## NbSSe, nanosheet
rSCAN results
remark: doubtful
work function Φ: 5.84 eV

## GaAlN2 (P3m1)
PET-MAD-S 1.6 (machine-learned potential) results
lowest zone-center optical phonon frequency (negative if imaginary): 190.9 cm^-1

## tetragonal IrWO5 (No. 107)
DFT-PBEsol results
volume: 17.1 Å³ per atom

## tetragonal Zr3Nb2C5 (No. 139), at 5 gigapascals
DFT-PBE results
volume: 12.1 Å³ per atom

## trigonal Na2SO (No. 157), -1% isotropic strain within the (0001) plane
DFT-PBE results
volume: 17.7 Å³ per atom

## rhombohedral SnZnSeTe (No. 160)
rVV10 results
volume: 29.6 Å³ per atom

## Ge4S5Se3, sheet, on the lattice of Sn4S5Se3
hybrid DFT (HSE06) results
remark: doubtful
EA: 5.75 eV

## monoclinic Mg6CdZnO8 (No. 10), +1.5% isotropic strain within the (010) plane
PET-MAD-S 1.6 (machine-learned potential) results
volume: 10.1 Å³ per atom

## trigonal GeSi5 (No. 156), ε_[0001] = -2%, uniaxial
HSE06@PBE results
computed bandgap energy: 0.94 eV

## tetragonal MgZn5Sb4 (No. 111), at 1.5 gigapascals
DFT-PBE results
ΔV/V_0: -3.206 %

## WMoP2Br2 (P-6m2), at 1.5 GPa
rev-vdW-DF2 results
volume: 18.3 Å³ per atom

## tetragonal Li4SrSe2Br2 (No. 123)
PBE0@PBE results
computed bandgap energy: 4.54 eV

## tetragonal TiTaCoAl5 (No. 123)
DFT (r2SCAN) results
formation energy: -0.24 eV atom⁻¹

## rhombohedral NaLiClI (No. 160), at 1 gigapascals
WC results
computed smallest direct gap: 3.223 eV

## CdS (P63mc), +1.5% biaxial strain in the (10-10) plane, other dimensions held
Stillinger-Weber (force field) results
E_strain: 5.124 meV/atom
average in-plane stress (tensile positive): 2.155 GPa

## rhombohedral ZrCrCSi (No. 160)
DFT-PBEsol results
electronic density of states near the Fermi level (within about 0.2 eV): 0.639 states/eV per atom
average Fermi velocity: 2.093 10⁵ m/s

## trigonal AgIn (No. 156), +2.4% equibiaxial strain in (0001), other strain components zero
MACE-MPA-0 (machine-learned potential) results
E_strain: 7.367 meV/atom
average in-plane stress (tensile positive): 2.070 GPa

## CdPbO2, nanosheet, under an in-plane biaxial strain of +2%
DFT-PBEsol results
mean NN distance: 2.239 Å
z_max − z_min of the atomic positions: 1.571 Å
smallest first-neighbour distance of lead: 2.372 Å
maximum distance from Pb to its first-shell neighbors: 2.372 Å

## Ca3Pb (Pm-3m), +2% biaxial strain in the (110) plane
DFT (LDA) results
volume: 30.3 Å³ per atom

## cubic ZrPtGe (No. 216)
DFT-PBEsol results
orientationally averaged effective hole mass (harmonic average): 0.402 m₀
G_VRH: 65.05 GPa
Hill Young's modulus E_H: 171.7 GPa
elastic constant C11: 223.4 GPa
elastic constant C12: 126.2 GPa

## tetragonal YLi2B2C (No. 139)
DFT-PBEsol results
K_0: 82 GPa

## Cs2GeSnI6 (P4/m)
PET-OMat-S (machine-learned potential) results
remark: without LO-TO splitting
maximum zone-center phonon frequency (no LO-TO splitting): 110 cm^-1

## Hf2SnGeO8 (Cmm2)
DFT-PBEsol results
lattice parameter a: 6.648 Å
unit-cell parameter b: 6.661 Å
cell parameter along the c axis: 6.274 Å
crystal density: 8.085 g/cc
mean NN distance: 1.978 Å

## monoclinic bismuth antimonate (BiSbO4) (No. 14), -3% isotropic strain within the (001) plane
SevenNet-l3i5+D3(BJ) (machine-learned potential) results
volume: 14.5 Å³ per atom
measured: unstrained BiSbO4 (C2/c): volume = 12.86 Å³/atom (293 K, diffraction)